Calculated properties

Within r2SCAN+rVV10, chalcopyrite silver gallium selenide (space group #122) is found to have a bulk modulus of 60 GPa. As measured, it has a bulk modulus of 54.8 GPa (chalcopyrite). Within DFT-r2SCAN, Pd4InAs3 (space group Imm2) is found to have a bulk modulus of 130 GPa. The (11-1) surface of Ca(OH)2 (space group P21/c) was studied in r2SCAN+rVV10, where its surface energy equals 0.62 J/m2. When Ca(OH)2 (P-3m1) is measured, the mean surface energy is 1.18 J/m² (296 K, total surface energy, heat of solution). Within DFT-r2SCAN, B20 RuGe (space group #198) is found to have a density of 10.09 g/cm³, an energy above competing phases of 7 meV/atom and a cohesive energy of 5.35 eV/atom. hexavanadium tridecaoxide (V$_{6}$O$_{13}$) (space group #12) was studied in DFT-HSE06 (remark: the magnetic order is undecided), where its largest atomic moment equals 0.82 μB, its magnetisation equals 0.22 T and its lead of parallel spins over the best other order equals 0.0 meV per magnetic atom. Within DFT-r2SCAN, a spinel Cu$_{2}$GeO$_{4}$(103) slab is found to have a surface energy of 1.27 J/m2. Co$_{5}$Ir$_{3}$ (space group #15) was studied in DFT-r2SCAN, where its density equals 14.76 g/cm³, its energy above competing phases equals 34 meV/atom, its cohesive energy equals 5.59 eV/atom and its states at Fermi level equals 0.90 per eV per atom. Y$_{2}$PdSn (space group #11) was studied in the RPA on the bulk modulus (on r2SCAN's orbitals), where its bulk modulus by the RPA equals 82.5 GPa. Within DFT-r2SCAN, beta-magnesium molybdate (space group #12) is found to have a volume of 13.4 Å³/atom. As measured, MgMoO4 (C2/m) has a volume of 13.23 Å³/atom (293 K, diffraction). Within r2SCAN+rVV10, CuAu$_{2}$VTe$_{4}$ (space group #111) is found to have a net moment of 0.00 μB/atom. pyrochlore lutetium stannate was studied in DD-r2SCANH with spin-orbit coupling, where its excess of the least direct gap over the band gap by DD-r2SCANH equals 0.00 eV. Within QSGW, half-Heusler ZrRhBi is found to have a least direct gap by QSGW of 1.69 eV. Mg2GeO4 (space group P-3m1) was studied in DFT-r2SCAN, where its volume equals 11.0 Å³/atom. Experiment gives Mg2GeO4 (Fd-3m) a volume of 10.01 Å³/atom (diffraction). Within r2SCAN+rVV10, the (210) surface of PbSnTe2 (space group P4/mmm) is found to have a surface energy of 0.38 J/m2. Within DFT-HSE06, lithium calcium borate (LiCaBO$_{3}$) (space group #61) is found to have a calculated band gap of 7.04 eV. La$_{3}$Ni$_{2}$B$_{2}$N$_{3}$ (space group #139) was studied in DFT-r2SCAN, where its density equals 7.06 g/cm³, its energy above competing phases equals 14 meV/atom, its cohesive energy equals 5.93 eV/atom and its states at Fermi level equals 0.35 per eV per atom. In the lab, it shows a density of 6.942 g/cm³ (tetragonal, calculated from X-ray cell). HoAl (space group #63) was studied in DFT-r2SCAN (remark: 4f moments left out; the magnetic order is undecided), where its net moment equals 0.00 μB/atom. In experiments on HoAl (Pbcm), the saturation moment per atom is 3.1 μB. Within DFT-r2SCAN, Hf2Mo2C3 (space group C2/m) is found to have a density of 10.91 g/cm³, an energy above competing phases of 43 meV/atom, a cohesive energy of 7.32 eV/atom and a states at Fermi level of 0.39 per eV per atom. Within r2SCAN+rVV10, tin telluride (SnTe) (space group #62) is found to have a net moment of 0.00 μB/atom. Sc$_{2}$ZrN$_{3}$ (space group #164) was studied in DFT-r2SCAN, where its shear modulus equals 174 GPa and its Young's modulus equals 416 GPa. Within DFT-r2SCAN, the (210) surface of tin disulfide (SnS$_{2}$) (space group #227) is found to have an ionization energy of 6.03 eV. Measurements on SnS2 (P-3m1) find an ionisation energy of 6.44 eV (single crystal, 300 K, slight surface contamination, possible band bending, XPS). rhombohedral samarium iron nitride was studied in DFT-r2SCAN (remark: 4f moments left out), where its net moment equals 2.03 μB/atom. In experiments on it, the saturation moment per atom is 1.77 μB (low temperature). Within DFT-r2SCAN, FeCo$_{6}$ (space group #148) is found to have a net moment of 1.94 μB/atom. LaPtSi (space group #109) was studied in DFT-r2SCAN, where its shear modulus equals 39 GPa and its Young's modulus equals 106 GPa. a BaBS$_{3}$(111) slab (space group #1) was studied in DFT-r2SCAN (remark: may be polar), where its surface energy equals 0.39 J/m2. CaVO2 (space group I41/amd) was studied in r2SCAN+U, where its net moment equals 0.00 μB/atom. a Ho$_{4}$NiRh$_{3}$(001) slab (space group #47) (non-spin-polarized) was studied in DFT-r2SCAN, where its surface energy equals 1.32 J/m2. Within AFQMC on cohesion (against r2SCAN), MgPtO$_{3}$ (space group #148) is found to have a correction by AFQMC to the cohesive energy of -0.06 eV per atom. a Zr$_{2}$Ti$_{2}$C$_{3}$(31$\bar{1}$) slab (space group #12) was studied in DFT-r2SCAN, where its surface energy equals 1.89 J/m2. Within r2SCAN+rVV10, SrAu$_{2}$SnS$_{4}$ (space group #23) is found to have a bulk modulus of 33 GPa. Within DFT-r2SCAN, YCo$_{6}$Ga$_{6}$ (space group #71) is found to have an energy of formation of -0.31 eV/atom. Ti4NbC4 (space group I4/m) was studied in DFT-r2SCAN, where its bulk modulus equals 222 GPa.